DFT results

Crystal  Space group  Case  Theory  Remark  Calculated bandgap [eV]  expt.
PbGeSTe  Pmm2  -  GGA-PBE  -  0.0  -
HfGeO4  P-421m  +2.4% biaxial strain in the (001) plane, other dimensions held  GGA-PBEsol  -  2.1  -
NiCuAl2  P4/mmm  -2% biaxial strain in the (001) plane  GGA-PBEsol  -  0.0  -
CdMg5O6  Cm  -  HSE06@PBE  -  3.5  -
IrTe2  Pnnm  -  GGA-PBE  -  0.0  IrTe2 (C2/m): band gap = 0 eV (a metal, no gap)
RuIrO4  Cmmm  -2.25% biaxial strain in the (100) plane  vdW-DF2  -  0.0  -
ordered Sn0.75Ge0.25O2  I-42m  +2.4% biaxial strain in the (001) plane  GGA-PBE  -  0.6  -
CuGaS2  P3m1  -4.5% biaxial strain in the (0001) plane  SCAN  -  0.0  unstrained CuGaS2 (I-42d): band gap = 2.5 eV (10 K, free-exciton photoluminescence)
YSc4InN6  C2/m  +0.8% biaxial strain in the (001) plane  r2SCAN meta-GGA  -  1.2  -
stannite CZGS  -  -  HSE06 hybrid DFT  -  1.3  band gap = 2.25 eV (stannite, 300 K, direct)
Li3Zr2Ir3B  R3m  -0.75% uniaxial strain along [0001]  GGA-PBEsol  -  0.0  -
CdPbSSe  R3m  +2% biaxial strain in the (10-10) plane, other dimensions held  GGA-PBEsol  -  0.5  -
ordered In0.5Al0.5P  P-4m2  -  HSE06@PBE  -  2.3  In0.5Al0.5P (alloy, F-43m): smallest direct gap = 2.69 eV (film, 5 K)
ordered MoS0.5Te1.5  P3m1  -  HSE06@PBE  -  0.8  -
Mn3Fe3Sn2N2  P-4m2  -  TPSS  doubtful  0.0  -
HfZrN2  P4/mmm  +2.4% biaxial strain in the (001) plane, other dimensions held  optB88-vdW  -  0.0  -